According to PBE+D3(BJ), MgSn5O6 [P4mm, tetragonal] has a unit-cell edge length a of 3.864 Å, a cell length c of 13.93 Å, a D_calc of 5.699 g/cc and a ⟨dNN⟩ of 2.177 Å.
At the AM05 level, rocksalt LaSb [Fm-3m, cubic] (at 0.5 GPa) shows a mean atomic volume of 33.4 Å^3/atom. In experiments on LaSb (Fm-3m) at ambient pressure, the volume is 34.35 Å³/atom (diffraction).
According to PBEsol, InNbO2S2 [P21, monoclinic] (+1.6% biaxial strain parallel to (001)) has a unit-cell edge length a of 5.840 Å, a b lattice parameter of 5.776 Å, a cell length c of 5.768 Å, a D_calc of 5.218 g/cc, a ⟨dNN⟩ of 2.170 Å and a shortest S–neighbor distance in the first coordination shell of 2.546 Å.
At the PBEsol level, CsKMnF6 [F-43m, cubic] shows a maximum atom-resolved spin moment of 2.697 μ_B.
At the PBEsol level, In2GaAlO6 [R3, rhombohedral] (remark: without LO-TO splitting) shows a highest Γ-point phonon frequency of 652 cm⁻¹.
According to PBE, PtNiGeSi [Pmc21, orthorhombic] (remark: doubtful: it includes the strain energy of another functional's geometry) has an E_f of -0.44 eV per atom.
According to PBEsol, ZrN [Fm-3m, cubic] (using the TiN cell parameters) has a bulk modulus B0 of 669 GPa. In experiments on unstrained ZrN (cubic rocksalt, Fm-3m), the bulk modulus is 249 GPa.
According to GW (G0W0@PBEsol), Ga3AlN4 [P-43m, cubic] has a calculated electronic band gap of 3.68 eV. In experiments on Ga3AlN4 (alloy, P63mc), the band gap is 3.95 eV (film, 106 nm, 300 K, spectroscopic ellipsometry).
At the PBE level, inverse perovskite Ti3InC shows an E_f of -0.60 eV per atom.
At the PBEsol level, MgCdZn2O4 [P3m1, trigonal] (P3m1 atomic arrangement with 30% mixed pairs) shows a D_calc of 5.345 g/cc, a ⟨dNN⟩ of 1.991 Å, a unit-cell edge length a of 3.312 Å and a cell length c of 21.68 Å.
At the WC level, LiAg2 [Fd-3m] (+2% biaxial strain in the (001) plane) shows a mean density of states in a window of roughly ±0.2 eV centred on EF of 0.321 states/eV per atom.
At the PBE level, a two-dimensional crystal of MnSe (remark: not the ground state) shows a mean density of states in a window of roughly ±0.2 eV centred on EF of 0.469 states/eV per atom, a spin polarisation of the electronic states near the Fermi level of 35.28 % and a maximum atom-resolved spin moment of 1.519 μ_B.